With DD-RSH-CAM, we obtain for a sulfur atom occupying a selenium lattice site (SSe) (site 3 of 5) in InGa<sub>7</sub>Te<sub>3</sub>Se<sub>5</sub> (No. 156) (1 in every 15 substituted) a theoretical max. energy gap near E<sub>F</sub> of 1.352 eV and a theoretical highest occupied to lowest unoccupied eigenvalue gap of 1.352 eV.
With rSCAN, we obtain for Ga<sub>5</sub>AlAs<sub>5</sub>Sb (No. 6) a theoretical max. energy gap near E<sub>F</sub> of 0.624 eV and a theoretical highest occupied to lowest unoccupied eigenvalue gap of 0.624 eV.
With PBEsol, we obtain for a lithium atom occupying a zirconium lattice site (LiZr) in c-trizirconium tetranitride (1 in every 12 substituted) (remark: doubtful) a theoretical max. energy gap near E<sub>F</sub> of 1.034 eV. In the lab, undoped Zr3N4 (cubic Th3P4 type, I-43d) shows a band gap of 1.6 eV (direct; spectroscopy combined with theory, soft X-ray spectroscopy).
Calculations on a neutral strontium vacancy (VSr) (6-fold site) in Sr<sub>2</sub>Zn<sub>2</sub>Sb<sub>2</sub>O (No. 194) (42-atom supercell) with PBEsol+D3 (remark: doubtful) yield a theoretical max. energy gap near E<sub>F</sub> of 0.609 eV.
With r²SCANh, we obtain for a bromine atom occupying an oxygen lattice site (BrO) in rocksalt nickelous oxide (1 in every 16 substituted) (remark: not the ground state) a theoretical max. energy gap near E<sub>F</sub> of 1.381 eV, a net magnetic moment of the simulation cell (spin only) of 31 μB and a maximum atom-resolved spin moment of 1.739 μB. Measurements on undoped NiO (rocksalt, Fm-3m) find a band gap of 4.2 eV.
With r2SCAN, we obtain for a thallium atom occupying a lead lattice site (TlPb) in CsPbCl<sub>2</sub>Br (No. 65) (1 in every 6 substituted) a theoretical max. energy gap near E<sub>F</sub> of 1.981 eV and a theoretical highest occupied to lowest unoccupied eigenvalue gap of 0.000 eV. Experimentally, undoped CsPbCl2Br (alloy, Pnma) has a band gap of 2.88 eV.
Calculations on a gallium atom occupying a zinc lattice site (GaZn) in chalcopyrite zinc germanium diphosphide (1 in every 10 substituted) with HSE06 yield a theoretical max. energy gap near E<sub>F</sub> of 1.883 eV and a theoretical highest occupied to lowest unoccupied eigenvalue gap of 0.000 eV. Experiment gives undoped ZnGeP2 (I-42d) a band gap of 2.2 eV.
With DD-PBE0+SOC, we obtain for Al substituting for Ga (site 1 of 3) in InGa5P6 (Pmm2) (3.33% Al) (remark: doubtful: differences from other cells or methods may come from unequal k-meshes, smearings or other settings) a theoretical max. energy gap near E<sub>F</sub> of 2.028 eV and a theoretical highest occupied to lowest unoccupied eigenvalue gap of 2.028 eV.
With DD-PBE0, we obtain for a lutetium atom occupying a tantalum lattice site (LuTa) in wolframite indium orthotantalate (No. 13) (1 in every 4 substituted) a theoretical max. energy gap near E<sub>F</sub> of 3.353 eV, a theoretical highest occupied to lowest unoccupied eigenvalue gap of 2.012 eV, a net magnetic moment of the simulation cell (spin only) of 2 μB and a maximum atom-resolved spin moment of 0.760 μB.
With HSE06, we obtain for Ga3Al2P2As3 (Cm) a theoretical max. energy gap near E<sub>F</sub> of 2.096 eV and a theoretical highest occupied to lowest unoccupied eigenvalue gap of 2.096 eV.
With RS-DDH, we obtain for Si<sub>7</sub>C<sub>4</sub>Ge<sub>3</sub> (No. 146) a theoretical max. energy gap near E<sub>F</sub> of 1.084 eV and a theoretical highest occupied to lowest unoccupied eigenvalue gap of 1.084 eV.
With HSE06, we obtain for a sulfur atom occupying a tellurium lattice site (STe) in PbGeTeO<sub>6</sub> (No. 149) (1 in every 6 substituted) a theoretical max. energy gap near E<sub>F</sub> of 3.540 eV and a theoretical highest occupied to lowest unoccupied eigenvalue gap of 3.540 eV.
With HSE06, we obtain for rhombohedral BiFeO3 (R3c) a theoretical max. energy gap near E<sub>F</sub> of 3.352 eV, a theoretical highest occupied to lowest unoccupied eigenvalue gap of 3.352 eV and a maximum atom-resolved spin moment of 4.120 μB. In the lab, it shows an ordered moment of 3.75 μB (R3c, for Fe).
Calculations on an iodine atom occupying a bromine lattice site (IBr) in hexagonal lanthanum tribromide (1 in every 18 substituted) with HSE06 yield a theoretical max. energy gap near E<sub>F</sub> of 4.360 eV and a theoretical highest occupied to lowest unoccupied eigenvalue gap of 4.360 eV. In the lab, undoped LaBr3 (P63/m) shows a band gap of 5.9 eV.
Calculations on a titanium atom occupying an antimony lattice site (TiSb) (site 2 of 4) in a sheet of In<sub>2</sub>Sb<sub>4</sub>Se<sub>4</sub>Te<sub>5</sub> (1 in every 8 substituted) with HSE06 yield a theoretical max. energy gap near E<sub>F</sub> of 0.767 eV and a theoretical highest occupied to lowest unoccupied eigenvalue gap of 0.000 eV.
Calculations on Al<sub>2</sub>TaNbO<sub>8</sub> (No. 8) with HSE06@PBE yield a theoretical max. energy gap near E<sub>F</sub> of 5.657 eV and a theoretical highest occupied to lowest unoccupied eigenvalue gap of 5.657 eV.
With rSCAN, we obtain for Al<sub>8</sub>P<sub>5</sub>Sb<sub>3</sub> (No. 38) a theoretical max. energy gap near E<sub>F</sub> of 0.962 eV and a theoretical highest occupied to lowest unoccupied eigenvalue gap of 0.962 eV.
Calculations on a rhodium atom occupying a tantalum lattice site (RhTa) in orthorhombic lanthanum orthotantalate (1 in every 4 substituted) with PBEsol yield a theoretical max. energy gap near E<sub>F</sub> of 1.297 eV and a theoretical highest occupied to lowest unoccupied eigenvalue gap of 0.209 eV.
With r²SCAN+D4, we obtain for a neutral bismuth-on-iodine antisite defect (BiI) in a sheet of Bi<sub>2</sub>O<sub>2</sub>BrI (24-atom supercell) a theoretical max. energy gap near E<sub>F</sub> of 0.327 eV and a theoretical highest occupied to lowest unoccupied eigenvalue gap of 0.262 eV.
Calculations on a neutral indium self-interstitial (In<sub>i</sub>) in In<sub>2</sub>AlAs<sub>3</sub> (No. 186) (36-atom supercell) with r²SCAN+D3(BJ) yield a theoretical max. energy gap near E<sub>F</sub> of 0.498 eV and a theoretical highest occupied to lowest unoccupied eigenvalue gap of 0.000 eV.
Calculations on rubidium nickel tribromide (RbNiBr<sub>3</sub>) (No. 194) with DD-PBE0 (remark: not the ground state) yield a theoretical max. energy gap near E<sub>F</sub> of 3.758 eV, a theoretical highest occupied to lowest unoccupied eigenvalue gap of 3.758 eV and a maximum atom-resolved spin moment of 1.592 μB.
Calculations on fergusonite lanthanum orthoniobate with vdW-DF2 yield a theoretical max. energy gap near E<sub>F</sub> of 4.027 eV and a theoretical highest occupied to lowest unoccupied eigenvalue gap of 4.027 eV. Experiment gives LaNbO4 (C2/c) an optical gap of 4.35 eV (from a fit that allows for excitons, at an unstated temperature, by diffuse reflectance, on a powder).
With r2SCAN, we obtain for a neutral zirconium-on-iron antisite defect (ZrFe) in Fe<sub>2</sub>ZrO<sub>5</sub> (No. 63) (48-atom supercell) (remark: doubtful: the moment doesn't fit the electron count, so bands are partly filled on this k-mesh) a theoretical max. energy gap near E<sub>F</sub> of 1.404 eV and a theoretical highest occupied to lowest unoccupied eigenvalue gap of 0.000 eV.
With HSE06, we obtain for an yttrium atom occupying a molybdenum lattice site (YMo) in molybdic anhydride-II (No. 11) (1 in every 8 substituted) a theoretical max. energy gap near E<sub>F</sub> of 2.637 eV, a theoretical highest occupied to lowest unoccupied eigenvalue gap of 2.637 eV, a net magnetic moment of the simulation cell (spin only) of 3 μB and a maximum atom-resolved spin moment of 1.629 μB. In the lab, undoped MoO3 (orthorhombic alpha-MoO3, Pnma) shows a band gap of 3.2 eV.
Calculations on a carbon atom occupying a nitrogen lattice site (CN) (6-fold site) in Mg<sub>5</sub>ZnN<sub>4</sub> (No. 59) (1 in every 16 substituted) with DD-r²SCANH yield a theoretical max. energy gap near E<sub>F</sub> of 2.176 eV, a theoretical highest occupied to lowest unoccupied eigenvalue gap of 2.176 eV, a net magnetic moment of the simulation cell (spin only) of 1 μB and a maximum atom-resolved spin moment of 0.341 μB.
Calculations on a bromine atom occupying an oxygen lattice site (BrO) (site 1 of 4) in β-dibarium titanate (1 in every 16 substituted) with GW (G0W0 from r²SCAN) yield a theoretical max. energy gap near E<sub>F</sub> of 3.186 eV and a theoretical highest occupied to lowest unoccupied eigenvalue gap of 2.057 eV.
Calculations on a neutral indium vacancy (VIn) in Y<sub>2</sub>InAlN<sub>4</sub> (No. 6) (32-atom supercell) with PBEsol yield a theoretical max. energy gap near E<sub>F</sub> of 0.850 eV and a theoretical highest occupied to lowest unoccupied eigenvalue gap of 0.146 eV.
Calculations on a chromium atom occupying a rhenium lattice site (CrRe) in Cs<sub>3</sub>ReO<sub>4</sub> (No. 44) (1 in every 4 substituted) with DD-r²SCANH yield a theoretical max. energy gap near E<sub>F</sub> of 3.566 eV, a theoretical highest occupied to lowest unoccupied eigenvalue gap of 3.566 eV, a net magnetic moment of the simulation cell (spin only) of 1 μB and a maximum atom-resolved spin moment of 0.887 μB.
Calculations on a lithium atom occupying a silicon lattice site (LiSi) (site 5 of 5) in carborundum (SiC) (No. 156) (1 in every 35 substituted) with HSE06 (remark: doubtful) yield a theoretical max. energy gap near E<sub>F</sub> of 1.208 eV. As measured, undoped SiC (6H, P63mc) has a band gap of 3.03 eV (300 K).
Calculations on Cu substituting for Ga (site 2 of 3) in Ga7Te10 (R32) (1 in 14) with r²SCAN+SOC yield a theoretical max. energy gap near E<sub>F</sub> of 1.130 eV and a theoretical highest occupied to lowest unoccupied eigenvalue gap of 1.130 eV.
Calculations on Mg<sub>3</sub>Cd<sub>3</sub>S<sub>5</sub>Se (No. 6) with HSE06 yield a theoretical max. energy gap near E<sub>F</sub> of 2.555 eV and a theoretical highest occupied to lowest unoccupied eigenvalue gap of 2.555 eV.
With DD-RSH-CAM, we obtain for Cs<sub>2</sub>Cd<sub>2</sub>SPo<sub>2</sub> (No. 12) a theoretical max. energy gap near E<sub>F</sub> of 2.131 eV and a theoretical highest occupied to lowest unoccupied eigenvalue gap of 2.131 eV.